As2S3 in Pnma; GW (G0W0@r2SCAN); theoretical smallest direct gap: 1.829 eV [measured: As2S3 (phase not stated): smallest direct gap 2.8 eV (single crystal, absorption)]
SnGeSi in C2/m; HSE12+SOC; theoretical smallest direct gap: 0.988 eV
GeBiTe2Se in C2, +1% biaxial strain in the (001) plane; DD-r2SCANH; theoretical smallest direct gap: 0.753 eV
Sr2TaNbF14 (strontium tantalum niobium fluoride) in Pm, -0.75% biaxial strain in the (001) plane; GLLB-SC; theoretical smallest direct gap: 8.362 eV
Cd3Zn3SeTe5 in P3m1, at 2 GPa; LDA; theoretical smallest direct gap: 0.145 eV
GeSn2Te3 in P-3m1; HSE; theoretical smallest direct gap: 0.322 eV
ordered Sc0.5In0.5N in R3m, -0.5% biaxial strain in the (0001) plane; HSE; theoretical smallest direct gap: 2.308 eV
2H-SiC, -0.5% uniaxial strain along [11-20]; HSE; theoretical smallest direct gap: 5.129 eV [measured: unstrained SiC (3C, F-43m): smallest direct gap 6.0 eV (298 K)]
Mg2CdZnS4 (magnesium cadmium zinc sulfide) in Cm; DD-r2SCANH; theoretical smallest direct gap: 4.222 eV
LaLuO3 (lanthanum lutetium oxide) in Pnma; HSEsol; theoretical smallest direct gap: 6.246 eV [measured: optical gap 5.6 eV (perovskite)]
Cu2CdSiS4 in I-42m; AK13; theoretical smallest direct gap: 1.998 eV [measured: Cu2CdSiS4 (orthorhombic, Pmn21): band gap 2.45 eV]
ordered In0.4Al0.6As in I-4m2; HSE; theoretical smallest direct gap: 1.732 eV
Ca2MgH6 in P-3m1; r²SCAN; theoretical smallest direct gap: 3.099 eV
AgHSe in Aem2; HISS; theoretical smallest direct gap: 2.724 eV
SrPbF6 (strontium lead fluoride) in Fm-3m; r2SCAN+SOC; theoretical smallest direct gap: 4.692 eV
γ-TeO2, -3.6% uniaxial strain along [100], other dimensions held; HSE; theoretical smallest direct gap: 4.450 eV [measured: unstrained TeO2 (alpha-TeO2 (paratellurite), P41212): smallest direct gap 3.79 eV (powder, diffuse reflectance spectroscopy)]
ordered Ga2Te1.5Se1.5 in P1, at 2 GPa; HISS; theoretical smallest direct gap: 2.389 eV
In7PAs6 in R3m, +1% uniaxial strain along [11-20]; HISS; theoretical smallest direct gap: 0.862 eV; energy relative to the unstrained cell: 0.795 meV/atom; uniaxial stress, positive in tension: 0.922 GPa
CsS (cesium sulfide) in P-6m2; HSE; theoretical smallest direct gap: 3.046 eV
Zr2N2Se in P-3m1; mTASK; theoretical smallest direct gap: 2.412 eV
BeCd3O4 (beryllium cadmium oxide) in I-42m; HISS; theoretical smallest direct gap: 2.575 eV
SrMg2As2O8 in R-3; DD-r2SCANH; theoretical smallest direct gap: 7.547 eV
SnP (tin phosphide) in C2/m; HSE; theoretical smallest direct gap: 0.795 eV
MgZnO2 in P-3m1, at 20 GPa; GGA-PBEsol; theoretical smallest direct gap: 2.355 eV [measured: MgZnO2 (alloy, P63mc): band gap 4.5 eV (film)]
BaIBr in Pnma; WC; theoretical smallest direct gap: 3.411 eV [measured: band gap 5.58 eV (measured exciton peak)]
Mg2Sc2MoWO8 in C2/m, at 10 GPa; HSE (remark: not the ground state); theoretical smallest direct gap: 1.634 eV; largest spin moment on one atom: 1.580 μB
ZnF2 (zinc fluoride) in P4_2/mnm, on the lattice of MgF2; HSE06@PBE; theoretical smallest direct gap: 6.219 eV [measured: unstrained ZnF2 (P42/mnm): band gap 7.0 eV]
InAlP2 in P3m1, -1.5% biaxial strain in the (0001) plane; DD-RSH-CAM; theoretical smallest direct gap: 2.364 eV [measured: In0.5Al0.5P (zincblende random alloy, F-43m): smallest direct gap 2.6 eV (film, low-temperature optical absorption)]
Na2LaBiTeS3 in Pm, +1% uniaxial strain along [001]; evGW@r2SCAN; theoretical smallest direct gap: 3.310 eV
chalcopyrite CdGeP2 in I-42d, -0.5% uniaxial strain along [001]; r²SCAN; theoretical smallest direct gap: 1.251 eV [measured: unstrained CdGeP2 (chalcopyrite, I-42d): band gap 1.8 eV (298 K)]
Fr2KScI6 (francium potassium scandium iodide) in Fm-3m, on the lattice of Fr2KYI6; HSE; theoretical smallest direct gap: 3.546 eV
AuC2N3 in Cmcm, +1.2% biaxial strain in the (001) plane; GW (G0W0@PBE); theoretical smallest direct gap: 4.222 eV